compound  symmetry  system  expt.  method  remark  result
Ga<sub>7</sub>AlP<sub>8</sub>  No. 115  (001) in-plane biaxial strain of -2.4%  -  DFT-PBEsol  -  hole mass (harmonic mean over directions) 0.230 m_e; energy relative to the unstrained cell 10.63 meV/atom; mean in-plane stress, positive in tension -3.623 GPa
FeB-type TiSi  -  -  -  DFT-r2SCAN  -  volume 14.8 Å³ per atom
Ga<sub>2</sub>O<sub>2</sub>Se  No. 139  -  -  SevenNet-0 (machine-learned potential)  without LO-TO splitting  highest zone-center phonon 570 cm⁻¹
Sc<sub>2</sub>AlN<sub>3</sub>  No. 71  +4.5% shear deformation between [001] and [100]  -  DFT-PBEsol  -  calculated smallest direct gap 1.500 eV
NbTiS<sub>4</sub>  No. 164  -  -  DFT (LDA)  -  density of states within about 0.2 eV of the Fermi level 0.418 states/eV per atom
LiZnC12  P6/mmm  -0.8% biaxial strain in the (11-20) plane  -  DFT-PBE  -  lattice constant a 4.272 Å; lattice constant c 11.70 Å; density 1.935 g/cm³; mean distance to the nearest neighbour 1.691 Å; shortest distance from C to its first shell of neighbours 1.425 Å; longest distance from C to its first shell of neighbours 1.432 Å
hexagonal LaBr<sub>3</sub>  No. 176  (0001) biaxial strain, ε<sub>∥</sub> = +2.4%, ε<sub>⊥</sub> = 0  -  CHGNet 0.3.0 (machine-learned potential)  -  energy relative to the unstrained cell 2.861 meV/atom; mean in-plane stress, positive in tension 0.536 GPa
K2AuBiI6  Fm-3m  -  -  DFT-PBE  doubtful: it includes the strain energy of another functional's geometry  formation energy -0.82 eV per atom
Mn4HgPb  P-6m2  -1.2% biaxial strain in the (10-10) plane  -  DFT-PBEsol  -  magnetic moment 0.04 μB per atom
SrCeO<sub>3</sub>  No. 156  (0001) biaxial strain, ε<sub>∥</sub> = -3%, ε<sub>⊥</sub> = 0  -  PBEsol+U  doubtful  hole mass (harmonic mean over directions) 2.651 m_e
Pb2SnTiO6  Fm-3m  -  -  DFT-r2SCAN  -  electron effective mass 0.30 electron masses
MnAl<sub>2</sub>Te<sub>4</sub>  No. 42  (001) in-plane biaxial strain of -1.6%  -  AM05+U  -  magnetic moment 0.00 μB per atom
IrCo<sub>3</sub>  No. 166  -  -  AM05  -  density of states within about 0.2 eV of the Fermi level 1.240 states/eV per atom; mean Fermi velocity 2.860 10⁵ m/s; spin polarisation near the Fermi level -42.64 %; largest spin moment on one atom 1.840 μB
GaN  P-6m2  -  -  DFT (LDA)  doubtful: it includes the strain energy of another functional's geometry  energy relative to the wurtzite structure 949.3 meV/atom
Au<sub>4</sub>NF  No. 215  -  -  DFT-PBEsol  -  density 12.25 g/cm³; longest distance from Au to its first shell of neighbours 2.181 Å
Ba<sub>2</sub>HgZnO<sub>4</sub>  No. 3  (100) biaxial strain, ε<sub>∥</sub> = +4.5%, ε<sub>⊥</sub> = 0  -  DFT (LDA)  -  calculated smallest direct gap 1.434 eV
Fe<sub>7</sub>CoPtNi<sub>5</sub>  No. 99  -  -  EAM (force field)  without LO-TO splitting  highest zone-center phonon 297 cm⁻¹
La<sub>3</sub>AlB  No. 221  -  -  PW91  -  density of states within about 0.2 eV of the Fermi level 1.037 states/eV per atom
beta-GaSe  -  (0001) in-plane biaxial strain of +1.6%  unstrained GaSe (hexagonal layered (beta), P63/mmc): highest zone-centre phonon 306.4 cm⁻¹ (single crystal, Raman scattering)  PBEsol+D3(BJ)  without LO-TO splitting  highest zone-center phonon 307 cm⁻¹
NbGa<sub>3</sub>  No. 139  -  -  DFT-PBEsol  -  lowest optical phonon at the zone centre (negative if imaginary) 101.7 cm⁻¹
NaYZr<sub>2</sub>O<sub>6</sub>  No. 38  -  -  MACE-MPA-0 (machine-learned potential)  -  lowest optical phonon at the zone centre (negative if imaginary) -78.15 cm⁻¹
Pb<sub>3</sub>ZrTi<sub>2</sub>O<sub>9</sub>  No. 6  (001) in-plane biaxial strain of +1.2%  -  DFT-PBEsol  -  volume 13.4 Å³ per atom
alpha-Ta  -  (001) in-plane biaxial strain of +1%  unstrained Ta (Im-3m): density 16.6 g/cm³ (bulk)  DFT-PBEsol  -  density 16.86 g/cm³; mean distance to the nearest neighbour 2.851 Å; shortest distance from Ta to its first shell of neighbours 2.851 Å; longest distance from Ta to its first shell of neighbours 2.851 Å; strain normal to the (001) plane -1.232 %
W<sub>3</sub>MoS<sub>7</sub>Se  No. 156  -  -  optB88-vdW  -  volume 18.8 Å³ per atom